Calculated properties

When alpha-N (Pa-3) is calculated with HSE06+D3(BJ) (remark: doubtful), the directionally averaged hole effective mass (harmonic mean) is 8.546 m_0.

We ran GW (G0W0 from r2SCAN) on C8H10BrNO (P-1) and found that its calculated band gap is 5.50 eV.

When Fe1 Mn1 Ni4 Pt2 (Pmm2) is calculated with PBEsol, the atomic volume is 12.1 Å³ per atom.

When In1 Li8 (I4/mmm) is calculated with r2SCAN, the ρ is 1.619 g/cm^3, the mean nearest-neighbour (NN) spacing is 2.953 angstrom, the unit-cell parameter a is 9.078 angstrom, the unit cell dimension c is 4.239 angstrom and the average of the 12 shortest interatomic distances from the In site is 2.967 angstrom.

We ran RPA@r2SCAN on Mg1 O6 Sb1 V1 (Cm) and found that its formation energy per atom is -2.13 eV/atom.

When La4SnAsTe2 (P2/m) (on the lattice of La4GeAsTe2) is calculated with r2SCAN, the mean nearest-neighbour (NN) spacing is 3.136 angstrom and the average of the 6 shortest interatomic distances from the Sn site is 3.145 angstrom.

When Ba2 Rh2 Zn1 (C2/c) is calculated with r2SCAN, the mean density of states in a window of roughly ±0.2 eV centred on EF is 0.384 states/eV per atom.

When C28H26Pb2 (P-1) is calculated with HSE06+D3, the atomic volume is 10.8 Å³ per atom.

When Co2 Ir12 Ni1 (I4/m) ((001) in-plane biaxial strain of -0.8%) is calculated with MACE-MPA-0 (machine-learned potential), the atomic volume is 13.7 Å³ per atom.

We ran MACE-MPA-0+D3(BJ) (machine-learned potential) on In3 S1 Se2 (P3m1) (at 3 GPa) and found that its atomic volume is 26.7 Å³ per atom.

We ran HSE06 on In4 Sc1 (P21/m) and found that its mean density of states in a window of roughly ±0.2 eV centred on EF is 0.379 states/eV per atom.

When Fe1 Pd4 Pt4 (C2/m) is calculated with EAM (force field), the bulk modulus K is 261 GPa.

When Al2 Co1 Fe1 Ir2 Nb2 (P-4m2) is calculated with PBEsol+DMFT, the largest lasting magnetic moment of any d shell in the paramagnetic regime is 1.374 μB and the maximum equal-time d-shell moment is 2.028 μB.

We ran PBEsol on V2CO (P63/mmc) and found that its mean density of states in a window of roughly ±0.2 eV centred on EF is 0.614 states/eV per atom.

We ran r2SCAN on W2Ag (Fmmm) and found that its mean density of states in a window of roughly ±0.2 eV centred on EF is 0.663 states/eV per atom and its mean Fermi speed is 5.336 10⁵ m/s.

We ran LDA on Mn1 Ti1 (P4/nmm) (remark: doubtful: it includes the strain energy of another functional's geometry) and found that its formation energy per atom is -0.09 eV/atom.

When Mo1 Nb2 S8 Ta1 (Pmm2) (at 0.5 GPa) is calculated with GFN1-xTB (tight binding), the calculated band gap is 0.00 eV.

When CdHg2ZnS4 (P3m1) is calculated with optPBE-vdW, the atomic volume is 25.4 Å³ per atom.

We ran TM on C8H6Te2 (P21/c) (remark: doubtful: it includes the strain energy of another functional's geometry) and found that its formation energy per atom is 0.18 eV/atom.

When Ca1 Fe2 Si2 (I4/mmm) (uniaxial [001] strain of -2%) is calculated with LDA, the mean density of states in a window of roughly ±0.2 eV centred on EF is 0.782 states/eV per atom and the highest spin magnetic moment among all atomic sites is 0.000 μB.

Measurements on HfO2 (P21/c) find a Debye temperature of 484 K (polycrystal, from elastic constants, from sonic-resonance elastic moduli). When c-HfO2 is calculated with PET-OMat-S (machine-learned potential), the longitudinal acoustic velocity (polycrystalline average) is 6.126 km/s, the isotropic aggregate VS is 3.293 km/s and the Debye temperature ΘD from the average sound velocity is 494.2 K.

When V3Rh3Co2 (Immm) (at 12 GPa) is calculated with N12, the total magnetic moment per atom is 0.08 μB/atom.

Experimentally, unstrained Ag3In (Pm-3m) has a volume of 17.79 Å³/atom (diffraction). When L12 Ag3In (uniaxial [111] strain of +1.2%) is calculated with r2SCAN, the atomic volume is 18.5 Å³ per atom.

We ran vdW-DF-cx on La5Nb2O12 (C2/m) (remark: doubtful: it includes the strain energy of another functional's geometry) and found that its formation energy per atom is -3.47 eV/atom.

When half-Heusler TiPtGe (under uniaxial strain of +1.5% in the [110] direction, other dimensions fixed) is calculated with r2SCAN, the directionally averaged hole effective mass (harmonic mean) is 0.661 m_0, the elastic strain energy is 3.264 meV atom⁻¹ and the σ_uniaxial (tensile > 0) is 3.932 GPa.

When Ba2GeO2S2 (P21/m) is calculated with r2SCAN (remark: doubtful), the directionally averaged hole effective mass (harmonic mean) is 1.097 m_0.

When elpasolite K2LiAlH6 is calculated with HSE06, the electron effective mass is 0.46 m_0.

In experiments on unstrained SrTiO3 (Pm-3m), the refractive index is 2.49 (average index). When cubic SrTiO3 (shear strain of +1.5% between the [001] and [110] directions) is calculated with r2SCAN, the absorption edge at α = 10 μm⁻¹ is 3.060 eV, the R at 589 nm is 18.97 %, the refractive index n (λ = 589 nm) is 2.543, the absorption index k at 589 nm is 0.000, the refractive index n (λ = 193 nm) is 1.642 and the absorption index k at 193 nm is 0.817.

Experiment gives unstrained SnTe (Fm-3m) a refractive index of 6.5 (at 1000 nm, 298 K). We ran mBJ on rock-salt SnTe (Fm-3m) (+1.5% uniaxial strain along [111], other dimensions held) and found that its absorption edge at α = 10 μm⁻¹ is 0.852 eV, its R at 589 nm is 72.31 %, its refractive index n (λ = 589 nm) is 3.101, its absorption index k at 589 nm is 5.289, its refractive index n (λ = 193 nm) is 1.550 and its absorption index k at 193 nm is 1.668.

We ran WC on In2Al7 (P-31m) and found that its calculated band gap is 0.00 eV.

We ran LDA on Cr1 F6 (R-3) and found that its atomic volume is 10.8 Å³ per atom.

When Au4 Sn1 (I4/m) is calculated with PET-OMAD-S (machine-learned potential), the formation energy per atom is -0.06 eV/atom.